Sc<sub>2</sub>In<sub>3</sub>Ga<sub>3</sub>O<sub>12</sub> in R3 by MACE-MPA-0 (machine-learned potential) => elastic stiffness coefficient c<sub>44</sub> 61.53 GPa, Poisson's ratio (Voigt–Reuss–Hill average) 0.318, longitudinal wave speed c<sub>L</sub> in a polycrystal 6.470 km/s, transverse sound velocity v<sub>t</sub> of the polycrystalline aggregate 3.345 km/s, elastic Debye temperature θ<sub>D</sub> 491.6 K
MoRuSi in F-43m by DFT (PBEsol) => elastic stiffness coefficient c<sub>44</sub> 100.1 GPa, Poisson's ratio (Voigt–Reuss–Hill average) 0.343, longitudinal wave speed c<sub>L</sub> in a polycrystal 6.553 km/s, transverse sound velocity v<sub>t</sub> of the polycrystalline aggregate 3.205 km/s, elastic Debye temperature θ<sub>D</sub> 426.4 K
In<sub>3</sub>GaAlSb<sub>5</sub> in R3m by MACE-MPA-0+D3(BJ) (machine-learned potential) => elastic stiffness coefficient c<sub>44</sub> 16.57 GPa, Poisson's ratio (Voigt–Reuss–Hill average) 0.320, empirically estimated Vickers hardness 2.949 GPa, longitudinal wave speed c<sub>L</sub> in a polycrystal 3.696 km/s, transverse sound velocity v<sub>t</sub> of the polycrystalline aggregate 1.902 km/s, elastic Debye temperature θ<sub>D</sub> 199.1 K
TaNbTe<sub>8</sub> in P422 by DFT (PBE) => elastic stiffness coefficient c<sub>44</sub> 11.94 GPa
FeCo<sub>2</sub>Ni in I4/mmm by SevenNet-l3i5 (machine-learned potential) => elastic stiffness coefficient c<sub>44</sub> 151.3 GPa, Poisson's ratio (Voigt–Reuss–Hill average) 0.299
platinum by LAK => elastic stiffness coefficient c<sub>44</sub> 35.06 GPa, Poisson's ratio (Voigt–Reuss–Hill average) 0.424, longitudinal wave speed c<sub>L</sub> in a polycrystal 3.539 km/s, transverse sound velocity v<sub>t</sub> of the polycrystalline aggregate 1.283 km/s, elastic Debye temperature θ<sub>D</sub> 172.0 K; vs experiment: C44 = 76.5 GPa (single crystal, 300 K), Poisson's ratio = 0.39, longitudinal speed of sound = 4.08 km/s (ultrasonic), transverse speed of sound = 1.67 km/s (298 K), Debye temperature = 240 K (compiled low-temperature limit)
beta-trisilicon tetranitride, initialized in the P63 phase by PET-OMat-S (machine-learned potential) => elastic stiffness coefficient c<sub>44</sub> 95.03 GPa, energy difference ΔE with respect to the P63/m phase 0.00 meV/atom; vs experiment: C44 = 124 GPa (β)
NaKNbSe<sub>2</sub> in P3m1 by PET-OMat-S (machine-learned potential) => elastic stiffness coefficient c<sub>44</sub> 2.89 GPa
InAlAsBi in R3m by PBE+D3(BJ) (remark: doubtful) => elastic stiffness coefficient c<sub>44</sub> 20.40 GPa, Poisson's ratio (Voigt–Reuss–Hill average) 0.296, longitudinal wave speed c<sub>L</sub> in a polycrystal 3.694 km/s, transverse sound velocity v<sub>t</sub> of the polycrystalline aggregate 1.990 km/s, elastic Debye temperature θ<sub>D</sub> 211.3 K
YSmCuO<sub>4</sub> in I4mm by MACE-MPA-0 (machine-learned potential) => elastic stiffness coefficient c<sub>44</sub> 27.63 GPa, Poisson's ratio (Voigt–Reuss–Hill average) 0.328, longitudinal wave speed c<sub>L</sub> in a polycrystal 5.759 km/s, transverse sound velocity v<sub>t</sub> of the polycrystalline aggregate 2.912 km/s, elastic Debye temperature θ<sub>D</sub> 412.7 K
Sr2HfNbO6 in P4/mmm by SevenNet-0 (machine-learned potential) => elastic stiffness coefficient c<sub>44</sub> 51.80 GPa
CuZn in Pm-3m, cell parameters taken from AuZn by DFT (PBEsol) => elastic stiffness coefficient c<sub>44</sub> 40.15 GPa, Poisson's ratio (Voigt–Reuss–Hill average) 0.326; vs experiment: unstrained CuZn (Pm-3m): C44 = 82.4 GPa (298 K, adiabatic), Poisson's ratio = 0.356 (298 K, adiabatic, Hill average of single-crystal elastic constants, ultrasonic)
B<sub>2</sub>NP in P-6m2 by PET-MAD-S 1.6+D3(BJ) (machine-learned potential) => elastic stiffness coefficient c<sub>44</sub> 2.15 GPa, Poisson's ratio (Voigt–Reuss–Hill average) 0.323
Sr2MgReO6 in Fm-3m by DFT (PBE) => elastic stiffness coefficient c<sub>44</sub> 78.30 GPa
tetragonal Ca2SnPCl3 in P4/mmm by PET-OMat-S (machine-learned potential) => elastic stiffness coefficient c<sub>44</sub> 10.59 GPa, Poisson's ratio (Voigt–Reuss–Hill average) 0.306, longitudinal wave speed c<sub>L</sub> in a polycrystal 4.746 km/s, transverse sound velocity v<sub>t</sub> of the polycrystalline aggregate 2.507 km/s, elastic Debye temperature θ<sub>D</sub> 277.0 K
InAl<sub>3</sub>O<sub>6</sub> in R-3, cell parameters taken from GaAl<sub>3</sub>O<sub>6</sub> by SevenNet-l3i5 (machine-learned potential) => elastic stiffness coefficient c<sub>44</sub> 87.09 GPa, Poisson's ratio (Voigt–Reuss–Hill average) 0.282, longitudinal wave speed c<sub>L</sub> in a polycrystal 8.806 km/s, transverse sound velocity v<sub>t</sub> of the polycrystalline aggregate 4.853 km/s, elastic Debye temperature θ<sub>D</sub> 758.3 K
Cr2Ni3Zn in P4/mmm by MACE-MPA-0 (machine-learned potential) => elastic stiffness coefficient c<sub>44</sub> 131.6 GPa
MgCu<sub>2</sub>S<sub>2</sub>Se in P3m1 by SevenNet-0 (machine-learned potential) => elastic stiffness coefficient c<sub>44</sub> 8.59 GPa
InGaBi<sub>2</sub> in P3m1 by PET-OMAD-S (machine-learned potential) => elastic stiffness coefficient c<sub>44</sub> 12.75 GPa
Ga<sub>4</sub>AlIn<sub>3</sub>Sb<sub>8</sub> in R3m by DFT-LDA (remark: doubtful) => elastic stiffness coefficient c<sub>44</sub> 21.42 GPa, Poisson's ratio (Voigt–Reuss–Hill average) 0.333, empirically estimated Vickers hardness 2.920 GPa, longitudinal wave speed c<sub>L</sub> in a polycrystal 3.702 km/s, transverse sound velocity v<sub>t</sub> of the polycrystalline aggregate 1.854 km/s, elastic Debye temperature θ<sub>D</sub> 199.3 K
TaRuN in P4/nmm by PET-OMat-S (machine-learned potential) => elastic stiffness coefficient c<sub>44</sub> 136.6 GPa, Poisson's ratio (Voigt–Reuss–Hill average) 0.262, longitudinal wave speed c<sub>L</sub> in a polycrystal 6.097 km/s, transverse sound velocity v<sub>t</sub> of the polycrystalline aggregate 3.462 km/s, elastic Debye temperature θ<sub>D</sub> 498.1 K
InBPSb in R3m by PET-OMat-S+D3(BJ) (machine-learned potential) => elastic stiffness coefficient c<sub>44</sub> 33.68 GPa, Poisson's ratio (Voigt–Reuss–Hill average) 0.253, empirically estimated Vickers hardness 6.399 GPa, longitudinal wave speed c<sub>L</sub> in a polycrystal 4.894 km/s, transverse sound velocity v<sub>t</sub> of the polycrystalline aggregate 2.813 km/s, elastic Debye temperature θ<sub>D</sub> 334.1 K
Sc<sub>3</sub>GaAlN<sub>5</sub> in R3m by MACE-MPA-0 (machine-learned potential) => elastic stiffness coefficient c<sub>44</sub> 109.9 GPa, Poisson's ratio (Voigt–Reuss–Hill average) 0.258, longitudinal wave speed c<sub>L</sub> in a polycrystal 8.886 km/s, transverse sound velocity v<sub>t</sub> of the polycrystalline aggregate 5.078 km/s, elastic Debye temperature θ<sub>D</sub> 766.8 K
Ti2ScBiO6 in R3 by SevenNet-0 (machine-learned potential) (remark: doubtful: it relaxed to a cell whose proportions differ from the given one's by over 8%) => elastic stiffness coefficient c<sub>44</sub> 46.06 GPa
HfNb2CN2 in P-3m1 by MACE-MPA-0 (machine-learned potential) => elastic stiffness coefficient c<sub>44</sub> 151.5 GPa
HgBe2SeTe2 in I-4m2 by PET-OMAD-S (machine-learned potential) => elastic stiffness coefficient c<sub>44</sub> 35.11 GPa, Poisson's ratio (Voigt–Reuss–Hill average) 0.293, longitudinal wave speed c<sub>L</sub> in a polycrystal 3.813 km/s, transverse sound velocity v<sub>t</sub> of the polycrystalline aggregate 2.062 km/s, elastic Debye temperature θ<sub>D</sub> 237.9 K
hexagonal-diamond germanium by GFN1-xTB (tight binding) => elastic stiffness coefficient c<sub>44</sub> 27.34 GPa
wurtzite GaAs in P63mc by GFN1-xTB (tight binding) => elastic stiffness coefficient c<sub>44</sub> 23.07 GPa, Poisson's ratio (Voigt–Reuss–Hill average) 0.273, empirically estimated Vickers hardness 4.415 GPa, longitudinal wave speed c<sub>L</sub> in a polycrystal 4.331 km/s, transverse sound velocity v<sub>t</sub> of the polycrystalline aggregate 2.421 km/s, elastic Debye temperature θ<sub>D</sub> 277.9 K; vs experiment: GaAs (F-43m): Poisson's ratio = 0.25, longitudinal speed of sound = 5.15 km/s (acoustic velocity for backward Brillouin scattering), transverse speed of sound = 3.35 km/s (300 K); GaAs (phase not stated): Knoop hardness = 750 kgf/mm² (single crystal, 25 g indentation load); GaAs (zinc blende, F-43m): Debye temperature = 360 K (calorimetric)
LiNiO2 in P4/mmm by CHGNet 0.3.0 (machine-learned potential) => elastic stiffness coefficient c<sub>44</sub> 45.98 GPa, Poisson's ratio (Voigt–Reuss–Hill average) 0.352, longitudinal wave speed c<sub>L</sub> in a polycrystal 5.839 km/s, transverse sound velocity v<sub>t</sub> of the polycrystalline aggregate 2.790 km/s, elastic Debye temperature θ<sub>D</sub> 460.4 K
hexagonal KSr2AsBr2 in P-6m2 by PET-MAD-S 1.6 (machine-learned potential) => elastic stiffness coefficient c<sub>44</sub> 16.95 GPa, Poisson's ratio (Voigt–Reuss–Hill average) 0.268, longitudinal wave speed c<sub>L</sub> in a polycrystal 3.532 km/s, transverse sound velocity v<sub>t</sub> of the polycrystalline aggregate 1.988 km/s, elastic Debye temperature θ<sub>D</sub> 203.2 K
LiOs<sub>2</sub>AgO<sub>6</sub> in R32 by PET-OMat-S (machine-learned potential) => elastic stiffness coefficient c<sub>44</sub> 88.02 GPa, Poisson's ratio (Voigt–Reuss–Hill average) 0.323, longitudinal wave speed c<sub>L</sub> in a polycrystal 5.515 km/s, transverse sound velocity v<sub>t</sub> of the polycrystalline aggregate 2.821 km/s, elastic Debye temperature θ<sub>D</sub> 422.9 K
tantalum tetratelluride in P4/mcc by MACE-MPA-0 (machine-learned potential) => elastic stiffness coefficient c<sub>44</sub> 22.52 GPa, Poisson's ratio (Voigt–Reuss–Hill average) 0.240, longitudinal wave speed c<sub>L</sub> in a polycrystal 3.037 km/s, transverse sound velocity v<sub>t</sub> of the polycrystalline aggregate 1.777 km/s, elastic Debye temperature θ<sub>D</sub> 189.3 K